First-principles data

According to r2SCAN, AsB4N3 (Amm2) (remark: doubtful: it includes the strain energy of another functional's geometry) has a formation energy per atom of -0.34 eV per atom.
At the PBEsol level, Ag2InNi (P3m1) (at 6 GPa) shows a computed bandgap energy of 0.00 eV.
According to PBEsol, LaRuSi (P4/nmm) (biaxial ε_∥ = -3%, (001) plane) (remark: without LO-TO splitting) has a highest optical phonon frequency at Γ of 385 cm-1.
At the r2SCAN+D3(BJ) level, Ga2SeTe (P-6m2) (at 4 GPa) shows a softest optical mode frequency at q = 0 (negative if unstable) of 32.40 cm-1.
At the PBEsol level, LuScTaNbO8 (P2) (+3% biaxial strain in the (010) plane) shows a V/N of 12.3 Å^3/atom.
According to SevenNet-l3i5 (machine-learned potential), Au2InLu (Fm-3m) (biaxial ε_∥ = +3%, (001) plane) has a V/N of 21.1 Å^3/atom. In experiments on unstrained Au2InLu (Fm-3m), the volume is 19.84 Å³/atom (diffraction).
At the GFN1-xTB (tight binding) level, 6H-SiC (P63mc) (started as P63mc) shows a relative energy vs. the P3m1 polymorph of -3.73 meV atom⁻¹.
According to r2SCAN+rVV10, 1T-titanium(IV) sulfide (biaxial ε_∥ = -1%, (0001) plane) has a strain energy of 2.652 meV atom⁻¹ and a direction-averaged in-plane stress σ_ip (positive for tension) of -1.965 GPa.
According to PBE+D3(BJ), MoSe4W (P-6m2) has a computed bandgap energy of 0.78 eV. In the lab, Mo0.5W0.5Se2 (monolayer, P63/mmc) shows an optical gap of 1.57 eV (monolayer, 300 K, photoluminescence).
At the rev-vdW-DF2 level, W2NCl8 (P-1) (+1% biaxial strain in the (001) plane) shows a V/N of 24.7 Å^3/atom.
At the LDA level, CoTi (P4/nmm) shows a V/N of 12.7 Å^3/atom.
At the SevenNet-0 (machine-learned potential) level, Al2CoIr (P4/mmm) shows a V/N of 12.7 Å^3/atom.
At the r2SCAN level, LaLuO7Si2 (C2) (sheared by +2.25% between the [100] and [010] axes) (remark: doubtful) shows a directional harmonic mean hole mass ⟨1/m_h*⟩⁻¹ of 1.971 m_0.
According to PBE, RbKNiSb2 (Cmcm) has a V/N of 33.2 Å^3/atom.
At the HSE06@PBE level, a sheet of tin(II) telluride (+0.75% in-plane uniaxial strain perpendicular to the shortest lattice vector) (remark: doubtful: the k-points may have missed a band edge, or a crossing of bands) shows an EA of 3.21 eV.
At the PBE0@PBE level, AsIn2P (P-4m2) shows a computed minimum direct band gap of 1.410 eV.